DFT results

Calculations on MgHfSiO5 (space group Cc, No. 9) (at 4 GPa) with HSE06+BSE yield a ground-state direct-exciton binding energy of 0.851 eV, an E_X (lowest bright state) of 5.479 eV and a 589 nm refractive index with excitonic contributions included of 1.894.
Calculations on aluminium arsenate (AlAsO4) (space group P3121, No. 152) with HSE06+BSE yield a ground-state direct-exciton binding energy of 1.703 eV, an E_X (lowest bright state) of 5.122 eV and a 589 nm refractive index with excitonic contributions included of 1.660. Experiment gives AlAsO4 (P3121) a refractive index of 1.596 (trigonal, at 589.6 nm).
Calculations on scandium vanadate (ScVO4) (space group P2/c, No. 13) with HSE06+BSE yield a ground-state direct-exciton binding energy of 0.688 eV, an E_X (lowest bright state) of 2.822 eV and a 589 nm refractive index with excitonic contributions included of 2.558.
With HSE06+BSE, we obtain for RbTaF6 (space group Fm-3m) a ground-state direct-exciton binding energy of 4.926 eV, an E_X (lowest bright state) of 4.573 eV and a 589 nm refractive index with excitonic contributions included of 1.391.
Calculations on Ba2AlNbO6 (space group Fm-3m) (at 1.5 GPa) with HSE06+BSE yield a ground-state direct-exciton binding energy of 0.779 eV and a 589 nm refractive index with excitonic contributions included of 2.262.
With HSE06+BSE, we obtain for RbHS (space group R3m) (on the lattice of CsHS) a ground-state direct-exciton binding energy of 0.901 eV, an E_X (lowest bright state) of 2.981 eV and a 589 nm refractive index with excitonic contributions included of 1.907.
Calculations on Rb2CaCdF6 (space group Fm-3m, No. 225) with HSE06+BSE yield a ground-state direct-exciton binding energy of 1.962 eV, an E_X (lowest bright state) of 6.383 eV and a 589 nm refractive index with excitonic contributions included of 1.548.
With HSE06+BSE, we obtain for LaY2C3O9F3 (space group Amm2, No. 38) (remark: doubtful) a ground-state direct-exciton binding energy of 1.902 eV, an E_X (lowest bright state) of 5.426 eV and a 589 nm refractive index with excitonic contributions included of 1.830.
Calculations on silicon dioxide (SiO2) (space group R32, No. 155) with HSE06+BSE yield a ground-state direct-exciton binding energy of 1.427 eV and a 589 nm refractive index with excitonic contributions included of 1.508. Experimentally, SiO2 (amorphous) has a refractive index of 1.458 (visible). Experimentally, SiO2 (α-quartz, P3121) has an exciton binding energy of 0.6 eV (single crystal, approximate, absorption edge minus first exciton peak).
Calculations on C3IN (space group P21/m, No. 11) (at 3 GPa) with HSE06+BSE yield a ground-state direct-exciton binding energy of 1.194 eV and a 589 nm refractive index with excitonic contributions included of 2.331.
Calculations on fluorite thoria (at 3 GPa) with HSE06+BSE (remark: doubtful) yield a ground-state direct-exciton binding energy of 0.518 eV and a 589 nm refractive index with excitonic contributions included of 2.187. As measured, ThO2 (Fm-3m) at ambient pressure has a refractive index of 2.105 (at 589.3 nm, quoted from Ellis and Lindstrom).
Calculations on BaCF (space group C2/m, No. 12) (+1.2% biaxial strain in the (001) plane) with HSE06+BSE yield a ground-state direct-exciton binding energy of 1.290 eV, an E_X (lowest bright state) of 4.069 eV and a 589 nm refractive index with excitonic contributions included of 1.773.
With HSE06+BSE, we obtain for YScF6 (space group Fm-3m, No. 225) (on the lattice of YGaF6) a ground-state direct-exciton binding energy of 2.880 eV, an E_X (lowest bright state) of 7.516 eV and a 589 nm refractive index with excitonic contributions included of 1.509.
Calculations on Cs2HOCl (space group P21/m, No. 11) with HSE06+BSE yield a ground-state direct-exciton binding energy of 1.191 eV, an E_X (lowest bright state) of 4.110 eV and a 589 nm refractive index with excitonic contributions included of 1.734.
Calculations on LiYS2 (space group I-42d, No. 122) with G0W0+BSE yield a ground-state direct-exciton binding energy of 0.595 eV, an E_X (lowest bright state) of 4.336 eV and a 589 nm refractive index with excitonic contributions included of 2.114.
Calculations on Li2SrO2 (space group P-3m1, No. 164) with HSE06+BSE yield a ground-state direct-exciton binding energy of 0.786 eV, an E_X (lowest bright state) of 5.369 eV and a 589 nm refractive index with excitonic contributions included of 1.919.